Computed values

With HSE06 hybrid DFT, we obtain for K3H2F in Immm (at 1.5 GPa) a calculated band gap of 5.0 eV.
With HSE06 hybrid DFT, we obtain for Nb5Mo3 in P4/mmm, #123 (ε_biax = +2% in the (100) plane) a DOS near EF (about ±0.2 eV) of 0.747 states/eV per atom, an E_strained − E_unstrained of 17.41 meV/atom and an average of the two in-plane principal stresses (tension taken as positive) of 7.865 GPa.
Calculations on Sr2ScBiO6 in I4/m, #87 with HSE06 hybrid DFT yield a calculated band gap of 3.7 eV.
With r2SCAN meta-GGA, we obtain for cristobalite-type AlPO4 in I-4 a cell volume per atom of 15 A^3/atom. In the lab, AlPO4 (P3121) shows a volume of 12.86 Å³/atom (diffraction).
With r2SCAN meta-GGA, we obtain for BaAgBi in P6_3/mmc, #194 a density ρ of 7.502 g cm⁻³, an avg. NN distance rNN of 3.153 Å, a unit-cell edge length a of 4.982 Å, a cell length c of 9.356 Å and a Ba-site bond length averaged over the 9 nearest neighbours of 3.707 Å. In the lab, it shows a = 4.953, c = 9.146 Å (diffraction).
Calculations on BaPbS2 in Pm, #6 (keeping the BaSnS2 lattice) with DD-PBE0+SOC yield a calculated Eg (direct) of 1.576 eV.
With r²SCAN+D3(BJ), we obtain for CsNbI6 in R-3m, #166 a hole effective mass mh* harmonically averaged over directions of 1.418 m₀.
Calculations on Nb4B2SnSe in P-6m2, #187 (keeping the Nb4B2SnS lattice) with HSE06 hybrid DFT yield a DOS near EF (about ±0.2 eV) of 0.303 states/eV per atom.